Computed values

With WC, we obtain for Ni2PtFe (P2/m) a net spin moment of 1.16 μ_B/atom. Calculations on CoVZrSi2 (I-4m2) with DFT-PBE yield a net spin moment of 0.38 μ_B/atom. With DFT-PBE, we obtain for Li4SbVO6 (C2) (remark: doubtful) a max. atomic spin moment m_s of 1.748 μB. When SnO2 (P42/mnm) is measured, the C33 is 449.6 GPa (single crystal), the C44 is 103.1 GPa (single crystal, 300 K), the Poisson's ratio is 0.29 (single crystal, Voigt-Reuss-Hill average of ultrasonic elastic constants), the longitudinal speed of sound is 6.91 km/s (polycrystal, ultrasonic), the transverse speed of sound is 3.4 km/s (cassiterite) and the Debye temperature is 563 K (rutile). With DFT (r2SCAN), we obtain for rutile SnO2 a C33 of 437.7 GPa, a C44 of 99.52 GPa, a VRH Poisson's ratio of 0.295, a longitudinal wave velocity of the polycrystalline aggregate of 7.000 km/s, a polycrystalline transverse sound velocity of 3.772 km/s and a Debye temperature from elastic constants of 546.3 K.